Computed values

Within r²SCAN, the (131) face of Pd3Pt2Sb [Cmmm, orthorhombic] is found to have a work function of 5.1 eV. The (021) face of Os2Ir [Cmcm, orthorhombic] was studied in r²SCAN, where its surface energy equals 3.5 J/m2. La17CrSn6O36 [P1] was studied in r²SCAN, where its bulk modulus equals 77 GPa. Within HSEsol, Pb5ZrTi4O15 [Cmm2] is found to have a magnetic moment of 0.0 μB/atom. Within HSE06, on the structure from r2SCAN+U, of the electrons alone, at long wavelengths, pyrochlore Y2Cr2O7 is found to have a birefringence of 0.004 and a refractive index of 2.433. Within a fit to the RPA's screening (on r2SCAN's bands), 1:2 ordered perovskite barium calcium niobate is found to have an inverse range of the screening of 1.40 Å⁻¹. Mg2HgSe3 [Cc, monoclinic] was studied in r²SCAN, where its electronic permittivity by r2SCAN equals 5.60. Ga2BiP [I-42d, tetragonal] was studied in r²SCAN (remark: with spin-orbit coupling), where its energy above competing phases equals 68 meV/atom. CrSiS3 [R-3, rhombohedral] was studied in r2SCAN+rVV10, where its density equals 3.10 g/cm³, its energy above competing phases equals 25 meV/atom and its cohesive energy equals 4.40 eV/atom. The (210) face of WSi [P2_13, cubic] was studied in r²SCAN, where its surface energy equals 2.6 J/m2. The (001) face of La2MoN3 [Immm, orthorhombic] was studied in r²SCAN, where its adsorption energy of O by r2SCAN equals -1.01 eV, its adsorption energy of N by r2SCAN equals -0.21 eV and its adsorption energy of N less that of O by r2SCAN equals 0.801 eV. Interstitial O in Hf3Al3C5 [P63/mmc] was studied in r²SCAN, where its volume that one added O atom takes up equals 8.7 Å³ and its change of the cell's net moment with one O atom added equals 0.00 μB. Within r²SCAN, the neutral Zn vacancy (V_Zn) in MgCdZn2Te4 [I-42m, tetragonal] (Zn-rich) is found to have a formation energy of 3.0 eV. MgB [R-3m, rhombohedral] was studied in RPA on RPBE's orbitals, for r2SCAN's lowest face, where its surface energy by the RPA equals 0.98 J/m². Within r²SCAN, Tc2FeSn3 [Cmmm, orthorhombic] is found to have a largest atomic moment of 2.93 μB, a magnetisation of 0.00 T, a size of the spin polarisation at Fermi level of 0.00 % and a lead of parallel spins over the best other order of -20 meV per magnetic atom. Within r²SCAN, Mg3CdS4 [Pmn21] is found to have a formation energy of -1.4 eV/atom. Within DD-r2SCANH with spin-orbit coupling, orthorhombic strontium bismuth niobium oxide is found to have an excess of the least direct gap over the band gap by DD-r2SCANH of 0.00 eV. In27AsP26 [F-43m] was studied in r2SCAN+rVV10, where its density equals 4.79 g/cm³, its energy above competing phases equals 1 meV/atom and its cohesive energy equals 3.44 eV/atom. Ba2Fe2OS2F2 [I4/mmm, tetragonal] was studied in r²SCAN, where its volume equals 18 Å³/atom. Experiment gives it a volume of 18.03 Å³/atom (diffraction). Within r²SCAN, Sr3Cu2Sc2O5S2 [I4/mmm] is found to have a shear modulus of 50 GPa and a Young's modulus of 128 GPa. The (010) face of Mg2CdZnSe4 [Pmn2_1, orthorhombic] was studied in r²SCAN, where its surface energy equals 0.4 J/m2. Within GGA-PBEsol, Y2ZrN3 [P-3m1] is found to have a bulk modulus of 204 GPa. V at infinite dilution in AlHf4N3 [P6_3/mmc, hexagonal] was studied in r²SCAN, where its heat of solution of V equals 0.59 eV, its heat of solution of V at saturation equals 0.99 eV and its change of volume by one atom of V equals -3.6 Å³. Within r²SCAN, Co7Pd24Pb [Pm-3m, cubic] is found to have a density of 11.31 g/cm³, an energy above competing phases of 43 meV/atom, a cohesive energy of 4.21 eV/atom and a states at Fermi level of 1.09 per eV per atom. Within band alignment in DD-RSH-CAM (as a correction to r2SCAN), the (010) face of MgAlON [Pca2_1, orthorhombic] (against: water) is found to have a margin for making hydrogen at pH 7 by DD-RSH-CAM of 4.09 eV, a margin for making oxygen at pH 7 by DD-RSH-CAM of 0.32 eV and a limiting margin for splitting neutral water by DD-RSH-CAM of 0.32 eV. Within HSE06+D3, bismuth tellurium iodide (BiTeI) [P3m1, trigonal] is found to have a calculated band gap of 1.6 eV. Measurements on it find a band gap of 0.36 eV (trigonal polar layered, optical spectroscopy). LaNi4As2 [P4_2/mnm, tetragonal] was studied in r²SCAN (remark: the magnetic order is undecided), where its magnetic moment equals 0.1 μB/atom. ZrNb2Te6 [C2/m, monoclinic] was studied in r2SCAN+D4, where its volume equals 28 Å³/atom. The (010) face of MgCd2Se2S [Cmc2_1, orthorhombic] was studied in r2SCAN+rVV10, where its surface energy equals 0.5 J/m2. The Ga interstitial (Ga_i) in Tl2HfO3 [P2_1/m, monoclinic] was studied in a hydrogen-like model (on r2SCAN+rVV10's band mass) (remark: a hydrogen-like estimate), where its defect's donor level by HSE06, below the conduction-band bottom equals 0.01 eV. Pb4Ti3TeO13 [R3m, rhombohedral] was studied in r2SCANh, where its magnetic moment equals 0.0 μB/atom. Nb2WMo2 [Cmcm, orthorhombic] was studied in r²SCAN, where its shear modulus equals 95 GPa and its Young's modulus equals 252 GPa.